Computed values

Crystal	Space group	Functional	Remark	Result	experimental value
Ba₃O₁₃V₄	C2/c	r²SCANh	without LO-TO splitting	highest zone-center phonon 991 cm⁻¹	Ba3O13V4 (C2/c): highest zone-centre phonon 967 cm⁻¹ (powder, nanostructure, Raman)
LiSrAs	Pnma	DFT-HSE06	-	calculated band gap 1.68 eV	-